{"formula": "KI", "sg": "Fm-3m, cubic", "case": "uniaxial [110] strain of -1.5%", "xc": "HSE06@PBE", "computed smallest direct gap [eV]": 4.884, "observed": "unstrained KI (rocksalt, Fm-3m): band gap = 6.2 eV"}
{"formula": "NbTaScYO8", "sg": "P2, monoclinic", "case": "uniaxial [001] strain of -1.2%", "xc": "r2SCAN meta-GGA", "electron effective mass [electron masses]": 2.21}
{"formula": "Li2ClF", "sg": "P4/mmm, tetragonal", "case": "uniaxial [100] strain of +1.5%", "xc": "PET-OMAD-S (machine-learned potential)", "lowest optical phonon at the zone centre (negative if imaginary) [cm⁻¹]": -254.9}
{"formula": "GaAl3S6", "sg": "R3, rhombohedral", "case": "uniaxial strain ∥ [0001]: +2.25%, transverse dimensions constant", "xc": "DFT (PBE)", "energy relative to the unstrained cell [meV/atom]": 4.638, "uniaxial stress, positive in tension [GPa]": 3.656}
{"formula": "Sr2Ag2CTe", "sg": "P-6m2", "xc": "DFT (PBE)", "computed band gap [eV]": 0.0}
{"formula": "Ti2NbHfSi4", "sg": "Pmmm, orthorhombic", "xc": "optB88-vdW", "computed band gap [eV]": 0.0}
{"formula": "VGaS4", "sg": "Cmmm, orthorhombic", "case": "3 GPa", "xc": "MACE-MPA-0 (machine-learned potential)", "volume [Å³ per atom]": 18}
{"formula": "Zn3Mg5O8", "sg": "R3m, rhombohedral", "case": "biaxial ε_∥ = -1.5%, (0001) plane", "xc": "DFT (PBEsol)", "volume [Å³ per atom]": 9}
{"formula": "HfZr2SiO8", "sg": "C222", "xc": "SevenNet-0 (machine-learned potential)", "remark": "without LO-TO splitting", "highest zone-center phonon [cm⁻¹]": 830}
{"formula": "SnHg3", "sg": "C2/m, monoclinic", "xc": "DFT (PBEsol)", "density [g/cm³]": 11.90, "mean distance to the nearest neighbour [Å]": 2.862, "lattice constant a [Å]": 5.557, "lattice constant b [Å]": 3.185, "lattice constant c [Å]": 11.46, "β of the conventional cell [°]": 97.82}
{"formula": "MgGeN2", "sg": "R-3m", "xc": "DFT (PBEsol)", "lattice constant a [Å]": 2.964, "lattice constant c [Å]": 14.92, "density [g/cm³]": 5.482, "mean distance to the nearest neighbour [Å]": 2.079, "shortest distance from N to its first shell of neighbours [Å]": 2.040, "longest distance from N to its first shell of neighbours [Å]": 2.197, "observed": "MgGeN2 (Pna21): density = 4.41 g/cm³ (X-ray density, X-ray powder diffraction)"}
{"formula": "Cu3CoF6", "sg": "P21/c", "xc": "PBE+U", "formation energy [eV per atom]": -1.7}